Computed values

[PBEsol] trigonal Ge₅Si (P3m1, #156), -1% biaxial strain in the (0001) plane (remark: without LO-TO splitting): highest zone-center phonon = 398 cm-1
[SevenNet-0 (machine-learned potential)] monoclinic gallium aluminum oxide GaAlO₃ (Cm, #8), +2.4% shear strain between [001] and [010]: energy relative to the unstrained cell = 0.838 meV/atom, shear stress = 1.084 GPa
[PBE] SbP, sheet: calculated smallest direct gap = 0.309 eV
[MS2] In2AlAs3 (Pm) (remark: doubtful: it includes the strain energy of another functional's geometry): formation energy = -0.3 eV/atom
[r2SCAN] monoclinic W₃MoGe₂Si₆ (C2/m, #12), -3% biaxial strain in the (100) plane: density of states within about 0.4 eV of the Fermi level = 0.123 states/eV per atom, energy relative to the unstrained cell = 44.57 meV/atom, mean in-plane stress, positive in tension = -18.20 GPa
[PET-MAD-S 1.6 (machine-learned potential)] trigonal aluminum gallium antimonide Al₅GaSb₆ (P31m, #157): bulk modulus = 51 GPa
[PBE] orthorhombic IrCo₂Ni intermetallic (Pmmm, #47) (remark: not the ground state): volume = 12 Å³/atom
[PBEsol] trigonal hafnium zirconium titanium nitride HfZrTi₄N₆ (P3m1, #156): volume = 10 Å³/atom
[PBE] triclinic TaSbO₅ (P1, #1), P1 order with 67% unlike pairs: electron effective mass = 0.51 m_e
[PET-OMat-S (machine-learned potential)] trigonal FePtNi₂ intermetallic (P3̄m1, #164): formation energy = 0.0 eV/atom
[GFN1-xTB (tight binding)] Al3PAs2 (I-4m2): elastic constant C44 = 41.22 GPa, Poisson's ratio (Hill average) = 0.301, Vickers hardness (empirical estimate) = 4.718 GPa, longitudinal speed of sound in a polycrystal = 5.714 km/s, transverse speed of sound in a polycrystal = 3.047 km/s, elastic Debye temperature = 364.3 K
[HSE06@PBE] α-cristobalite SiO₂ (P4₁2₁2, #92), -1.2% biaxial strain in the (001) plane: calculated smallest direct gap = 7.385 eV [experimental value: unstrained SiO2 (P42/mnm): optical gap 8.75 eV (single crystal, 290 K, optical absorption threshold)]
[r2SCAN] α-Zr (P63/mmc), +3% biaxial strain in the (10-10) plane (remark: without LO-TO splitting): highest zone-center phonon = 115 cm-1
[PBEsol] TiSiC2 (P63mc), +3% biaxial strain in the (0001) plane (remark: without LO-TO splitting): highest zone-center phonon = 777 cm-1
[TPSS] orthorhombic TeCrO₆ (Amm2, #38): density of states within about 0.2 eV of the Fermi level = 0.157 states/eV per atom
[HSE06@PBE] trigonal ordered Zn₀.₅Hg₀.₅S (P3m1, #156): calculated band gap = 1.3 eV
[PBE] trigonal ordered In₀.₇₅Ga₀.₂₅N (P3m1, #156), +1% biaxial strain in the (0001) plane: strain normal to the (0001) plane = -0.644 %
[PBEsol] monoclinic Pd₃Ni₅ intermetallic (P2/m, #10), +1.5% shear strain between [100] and [010]: magnetic moment = 0.6 μB/atom
[SevenNet-l3i5+D3(BJ) (machine-learned potential)] orthorhombic barium strontium titanium oxide BaSrTi₂O₆ (Amm2, #38), +2.4% biaxial strain in the (001) plane: volume = 13 Å³/atom
[vdW-DF-cx] cubic chromium gallium oxide Cr₃GaO (Pm3̄m, #221), at 15 GPa: lowest optical phonon at the zone centre (negative if imaginary) = 67.61 cm⁻¹
[PET-OMat-S+D3(BJ) (machine-learned potential)] orthorhombic GaB₃N₃P (Pmm2, #25): lowest optical phonon at the zone centre (negative if imaginary) = -41.63 cm⁻¹
[PBEsol] tetragonal lanthanum manganese aluminum oxide La₂MnAlO₆ (P4/mmm, #123), at 10 GPa (remark: doubtful): magnetic moment = 0.3 μB/atom
[PET-OMat-S+D3(BJ) (machine-learned potential)] rhombohedral Mg₂PCl (R3m, #160): lowest optical phonon at the zone centre (negative if imaginary) = 64.24 cm⁻¹
[PBEsol] rhombohedral vanadium aluminum oxide VAlO₃ (R32, #155), +1% biaxial strain in the (0001) plane: magnetic moment = 0.4 μB/atom
[LDA] wurtzite BP, at 7.5 GPa: calculated band gap = 0.6 eV [experimental value: BP (F-43m) at ambient pressure: band gap 2.0 eV (298 K)]
[r2SCAN] trigonal scandium aluminum nitride Sc₂AlN₃ (P3̄m1, #164): calculated band gap = 0.8 eV
[PBE] hexagonal chromium nitride CrN (P6₃mc, #186) (remark: doubtful: it includes the strain energy of another functional's geometry): formation energy = -0.6 eV/atom [experimental value: CrN (Fm-3m): formation enthalpy -117 kJ/mol (298 K)]
[LDA] monoclinic Ge₄SSe₂Te (Pm, #6), +1.5% uniaxial strain along [010] (remark: doubtful): electron effective mass = 0.27 m_e
[PBEsol] tetragonal NbW₂Ge₃Si₃ (I4mm, #107), -1% biaxial strain in the (100) plane: density of states within about 0.2 eV of the Fermi level = 0.245 states/eV per atom, mean in-plane stress, positive in tension = -3.687 GPa
[rev-vdW-DF2] trigonal tin niobium sulfide SnNb₂S₆ (P3̄m1, #164) (remark: without LO-TO splitting): highest zone-center phonon = 376 cm-1
[PBEsol] monoclinic ordered SnSe₁.₂₅S₀.₇₅ (Cm, #8), +2% biaxial strain in the (010) plane, other dimensions held (remark: doubtful: the gap is so narrow that the bands may be inverted): electron effective mass = 0.31 m_e
[PBEsol] orthorhombic In₃GaTe₃Se (Immm, #71), +2.4% uniaxial strain along [100], other dimensions held (remark: doubtful): energy relative to the unstrained cell = 4.704 meV/atom